Compound; Symmetry; Theory; Formation energy [eV/atom]; experiment
Ge6 Li4 Pd7; Im-3m; r2SCAN; -0.51; -
Bi1 K1 O6 Ti2; P4mm; r2SCAN; -2.66; -
ordered Na0.5Li0.5WNF4; P1; PBE; -2.24; -
matlockite-type bismuth oxychloride; -; r²SCAN+D3; -1.48; formation enthalpy = -369 kJ/mol (tetragonal)
In2S3 (indium sulfide); Imm2; HSE06; -0.65; In2S3 (I41/amd): formation enthalpy = -0.7375 eV/atom (298 K)
Be1 Si1 Yb1; P6_3/mmc; BEEF-vdW; -0.40; -
Hg1 Pb1 Tb1; P-62m; r2SCAN; -0.41; -
Ca1 Cu2 S4 Th1; P-3m1; r2SCAN; -1.44; -
Ba2 F1 N1; I4_1/amd; r2SCAN; -1.93; -
Ga4 Pt1; Im-3m; r2SCAN; -0.08; -
Li2BC; P63/mmc; r²SCAN+rVV10; -0.32; -
Al1 F12 Li1 Mg2 Na4; P-1; r2SCAN; -3.46; -
Hg1 I1 Lu1 S1; Pmmn; r²SCAN+D4; -1.46; -
Ba1 F6 Mg2; P4/mmm; r²SCAN+rVV10; -3.96; -
As1 Cs12 F33 Zr6; P1; r2SCAN; -3.54; -
KLiWO4 (lithium potassium tungstate); P6_3; r2SCAN; -2.39; -
sinoite (disilicon dinitride oxide); -; r2SCAN; -1.83; formation enthalpy = -1.84 eV/atom (powder, 298.15 K, Knudsen-cell mass spectrometry)
Br2 F2 In1 Rb1; P4/mmm; r2SCAN; -2.15; -
K2ZnO2; I4/mmm; r2SCAN; -1.45; -
Cs2 In2 Mg4 P3; I4/mmm; r²SCAN+rVV10; -0.61; -
HBr; Cmc21; HSE06; -0.30; -
La1 Sb3; Pm-3m; PBE; -0.61; -
B2 Hf3 O12 Sr3; P-62m; r2SCAN; -3.39; -
Al2 Pt3 Sr1; P6/mmm; PBEsol; -1.01; -
Be1 Li6 O4; P4_2/nmc; r2SCAN; -2.14; -
Ba2CdSi2O7; P-421m; r2SCAN; -2.92; -
Sr(BF4)2; I4/m; r2SCAN; -3.47; Sr(BF4)2 (phase not stated): formation enthalpy = -921 kcal/mol (298 K)
Ir1 O4 Rh1; P2/c; r2SCAN; -0.90; -
Y6C2I7; C2/m; r²SCAN+rVV10; -1.30; -
Pt3 Sb1; I4/mmm; r2SCAN; -0.19; -
Ba1 Bi2 S4; Pnma; r2SCAN; -1.05; -
Br2 Cs1 F1 Sn1; P2_1/c; r²SCAN+rVV10; -1.80; -